We ran PET-OMat-S (machine-learned potential) on hexagonal GeMnTa in P-62m, hexagonal and found that its E_f is -0.31 eV per atom.

We ran HSEsol on triclinic C4H10Br2CuN10 in P-1, triclinic (remark: doubtful) and found that its electron effective mass is 7.19 m₀.

When monoclinic AlGaSSe2 in Cm, monoclinic (Cm order with 57% unlike pairs) is calculated with WC, the orientationally averaged effective hole mass (harmonic average) is 1.177 m₀.

We ran r2SCAN on monoclinic Ba2Bi2O5 in P21/c, monoclinic (+0.75% uniaxial strain along [010]) and found that its maximum first-shell Ba–neighbour separation r_max is 3.176 Å and its average transverse strain is -0.368 %.

We ran LC-ωPBE on orthorhombic Cd4OS3 in Pmn21, orthorhombic (+3% uniaxial strain along [100], other dimensions held) and found that its computed lowest direct band-gap energy E_dir is 6.689 eV.

When orthorhombic MoN in Pnma, orthorhombic (-0.8% uniaxial strain along [001]) is calculated with r2SCAN, the a-axis lattice constant is 5.646 Å, the length of lattice vector b is 2.859 Å, the lattice constant c is 4.982 Å, the density is 9.082 g/cm³, the average nearest-neighbour interatomic distance is 2.151 Å and the shortest Mo–neighbor distance in the first coordination shell is 2.151 Å. In the lab, unstrained MoN (hexagonal) shows a density of 9.2 g/cm³ (298 K).

We ran PBEsol on TlSbP2S6 in P21 and found that its computed band gap is 1.73 eV. As measured, it has a band gap of 2.34 eV (powder, diffuse reflectance).

We ran PBEsol on orthorhombic Hf3In5 in Pmmm, orthorhombic and found that its E_f is -0.20 eV per atom.

When monoclinic MgNa2S3SeZr in Pm, monoclinic is calculated with PBEsol, the volume per atom is 20.5 Å3/atom.

We ran r2SCAN on tetragonal Cu3MnZn4 in P4/mmm, tetragonal (+0.75% biaxial strain in the (100) plane) (remark: doubtful) and found that its volume per atom is 13.1 Å3/atom.

When orthorhombic NiScW in Imma, orthorhombic is calculated with MACE-MPA-0 (machine-learned potential), the lowest optical-branch frequency at the BZ center (negative for an imaginary mode) is 46.16 cm-1.

When zinc-blende GaSb in F-43m, cubic (-2.4% biaxial strain in the (001) plane) is calculated with PBEsol, the volume per atom is 27.7 Å3/atom.

We ran HSE06 on Ga2Al4P3Sb3 in P-4m2 and found that its computed lowest direct band-gap energy E_dir is 1.139 eV and its orientationally averaged effective hole mass (harmonic average) is 0.219 m₀.

When tetragonal AgHg8 in I4/mmm, tetragonal (on the lattice of Au8Ag) is calculated with MGGAC, the mean density of states in a window of roughly ±0.2 eV centred on EF is 0.306 states/eV per atom.

When monoclinic Ge4Si3 in C2/m, monoclinic (at 4 GPa) is calculated with GFN1-xTB (tight binding), the volume per atom is 22.3 Å3/atom.

We ran PBEsol on cubic AuRh7 in Fm-3m, cubic (+1.2% uniaxial strain along [110]) and found that its volume per atom is 14.0 Å3/atom.

We ran PBEsol on Ag2MnTeO6 in R3 (remark: doubtful: two programs disagree under PBEsol) and found that its computed band gap is 0.37 eV.

When tetragonal Mo8Nb in I4/mmm, tetragonal is calculated with PET-OMat-S (machine-learned potential), the elastic tensor component C44 is 85.97 GPa, the isotropic Poisson ratio (VRH) is 0.310, the aggregate compressional wave velocity VP is 6.170 km s⁻¹, the vt (polycrystal) is 3.235 km s⁻¹ and the elastic Debye temperature θD is 427.1 K.

When cubic KO3Ta (+0.5% biaxial strain in the (110) plane) is calculated with r2SCAN-L, the electron effective mass is 0.43 m₀. When unstrained KO3Ta (perovskite, Pm-3m) is measured, the electron mass is 0.8 m_e (density-of-states, Seebeck coefficient).

We ran SevenNet-0 (machine-learned potential) on orthorhombic Cs2S2Se in Cmc21, orthorhombic and found that its E_f is -0.85 eV per atom.

We ran PET-OMat-S (machine-learned potential) on orthorhombic Co2FeNi4Pt in Pmmm, orthorhombic and found that its lowest optical-branch frequency at the BZ center (negative for an imaginary mode) is 119.7 cm-1.

We ran rVV10 on C10H8Cl2AgI2N2 in P-1 (remark: doubtful: a missing or small moment may come from starting with too little spin, or none) and found that its mean density of states in a window of roughly ±0.4 eV centred on EF is 0.114 states/eV per atom.

When tetragonal C2CoHf in P4/nmm, tetragonal is calculated with SOGGA, the volume per atom is 9.6 Å3/atom.

When SrZrWO6 in P312 is calculated with HSE06, the density is 5.755 g/cm³, the average nearest-neighbour interatomic distance is 2.010 Å, the a-axis lattice constant is 5.370 Å, the lattice constant c is 5.300 Å and the average distance from the W site to its 6 nearest neighbors is 1.920 Å.